DFT results

Q: What does PBE+D3(BJ) give for a neutral P interstitial in ZnPS3 (C2/m) (30-atom cell)?
A: The largest shift of a host atom is 1.608 Å.

Q: What does DFT (PBE) give for a (100) film of Ni2MnGa (about 8 Å thick ({110} on the underlying tetragonal axes))?
A: The density of states within about 0.2 eV of the Fermi level is 0.740 states/eV per atom, the spin polarisation near the Fermi level is -8.70 % and the largest spin moment on one atom is 3.825 μB.

Task: estimate the PET-OMat-S (machine-learned potential) result for neutral interstitial Ge in Sn3CGe2 (P3m1) (24-atom cell, from the pure elements).
Answer: formation energy 1.08 eV

Q: What does DFT (PBEsol) give for the Pt3S2Se4(010) surface (C2/m) (3.7 Å film)?
A: The mean distance to the nearest neighbour is 2.336 Å, the distance between the film's outermost nuclei is 2.943 Å and the shortest distance between two atoms is 2.253 Å.

Q: What does optB86b-vdW give for NbMoWS6 (P1) (remark: doubtful: it includes the strain energy of another functional's geometry)?
A: The energy of mixing from NbW2S6 and NbMo2S6 in the Cm structure is -1.078 meV/atom.

Experimentally, PbS (Fm-3m) has an ionisation energy of 5 eV (photoemission threshold).
Q: What does DFT-LDA give for the (001) surface of rock-salt PbS (Fm-3m) (17.5 Å film)?
A: The ionization potential is 4.57 eV.

As measured, undoped CuGaSe2 (I-42d) has a band gap of 1.7 eV (experimental value quoted from Samanta).
Task: estimate the DFT (PBEsol) result for a neutral Ga monovacancy in chalcopyrite CuGaSe2 (32-atom cell).
Answer: computed widest gap near the Fermi level 0.307 eV and computed gap between filled and empty levels 0.000 eV

Q: What does PW91 give for the Ga2NP(100) surface (Pmn21) (3.5 Å film)?
A: The ionization potential is 5.57 eV.

Q: What does DFT (PBEsol) give for a neutral Mo monovacancy in YMo4N5 (P4/mmm) (30-atom cell, from the pure elements)?
A: The formation energy is 1.85 eV.

Task: estimate the DFT (PBE) result for a neutral C monovacancy (site 2 of 5) in C5Si (P3m1) (under +0.75% of biaxial strain in the (0001) plane ({111} on the underlying cubic axes), 54-atom cell, Si-rich) (remark: doubtful: it includes the strain energy of another functional's geometry).
Answer: formation energy 0.88 eV

Q: What does r2SCAN meta-GGA give for the (11-20) surface of InBP2 (R3m) (7.3 Å film) (remark: doubtful: it includes the strain energy of another functional's geometry)?
A: The surface energy is 0.19 J/m².

Q: What does revPBE give for the Ni2GeSi(010) surface (Pmc21) (5.6 Å film)?
A: The density of states within about 0.2 eV of the Fermi level is 0.652 states/eV per atom.

When ZnCd3O4 (alloy, Fm-3m) is measured, the optical gap is 2.8 eV.
Q: What does HSE06 hybrid DFT give for ZnCd3O4 (P-43m)?
A: The computed widest gap near the Fermi level is 1.202 eV and the computed gap between filled and empty levels is 1.202 eV.

Task: estimate the HSE06@PBE result for the HInO2(100) surface (Pmn21) (8.2 Å film).
Answer: ionization potential 7.55 eV

Task: estimate the DFT-LDA result for Fe on the W site (next to 6 S) in W2S3Se (P3m1) (under +1% of biaxial strain in the (0001) plane, 1 in 8) (remark: doubtful: it includes the strain energy of another functional's geometry).
Answer: substitution energy 2.65 eV

Task: estimate the DFT (PBEsol) result for Ga on the Ge site in Ni2GeO4 (Fd-3m) (1 in 4).
Answer: net spin moment of the cell 15 μB and largest spin moment on one atom 1.489 μB

Q: What does RPBE give for a neutral N interstitial defect in Ti8C5 (R-3m) (26-atom cell, Ti-rich) (remark: doubtful: it includes the strain energy of another functional's geometry)?
A: The formation energy is -3.18 eV.

Task: estimate the DFT-LDA result for PbHgS2 (R3m).
Answer: computed widest gap near the Fermi level 0.660 eV and computed gap between filled and empty levels 0.660 eV

Q: What does PET-OMAD-S+D3(BJ) (machine-learned potential) give for ScInAl4N6 (Cm)?
A: The volume is 11.5 Å³ per atom.

Q: What does PET-MAD-S 1.6 (machine-learned potential) give for Li2LuBiS4 (C2/m)?
A: The formation energy is -1.49 eV per atom.

Task: estimate the DFT (PBE) result for a neutral H interstitial defect in fcc Ni (27-atom cell).
Answer: largest shift of a host atom 0.034 Å

Task: estimate the EAM (force field) result for the TaNi3(100) surface (Pmmn) (10.6 Å film).
Answer: surface energy 2.08 J/m²

Task: estimate the DFT (PBEsol) result for a (110) film of BaTe (about 10 Å thick, with Pb for the outermost Ba).
Answer: mean distance to the nearest neighbour 3.196 Å, height between the outermost atoms 7.211 Å and distance from a replaced site to the nearest atom of the rest of the film 3.111 Å

Q: What does r2SCAN+rVV10 give for Bi on the Mo site in NbMoS2Se2 (P-6m2) (1 in 4) (remark: doubtful)?
A: The density of states within about 0.4 eV of the Fermi level is 0.572 states/eV per atom.

Task: estimate the DFT (PBE) result for the SrCO3(110) surface (Pnma) (11.2 Å film).
Answer: surface energy 0.52 J/m²

Task: estimate the DFT (PBE) result for C on the N site (site 1 of 2) in beta-Si3N4 (1 in 24).
Answer: lattice constant a 7.707 Å, lattice constant c 2.922 Å, mean distance from the doped site to its 3 nearest neighbours 1.819 Å and change in volume per atom 0.954 %

Q: What does rev-vdW-DF2 give for a neutral Mg-on-Cl antisite defect (site 1 of 2) in Mg3ICl5 (P31m) (27-atom cell, from the pure elements)?
A: The formation energy is 5.46 eV.

Task: estimate the DFT (PBEsol) result for the rock-salt ZnO(110) surface (Fm-3m) (6.0 Å film).
Answer: surface energy 1.57 J/m²

Task: estimate the DFT-LDA result for Cu2Al5 (P-1).
Answer: lattice constant a 2.718 Å, lattice constant b 6.057 Å and lattice constant c 6.512 Å

Q: What does DFT (PBE) give for the CoAg(11-20) surface (P-6m2) (5.4 Å film)?
A: The surface energy is 1.04 J/m².

Task: estimate the DFT (PBE) result for Cd on the Ga site in Sc2GaN3 (P-3m1) (1 in 4) (remark: doubtful).
Answer: net spin moment of the cell 0.273 μB and largest spin moment on one atom 0.027 μB

Task: estimate the DFT (PBE) result for the RhGe(001) surface (Pnma) (13.0 Å film).
Answer: surface energy 1.45 J/m²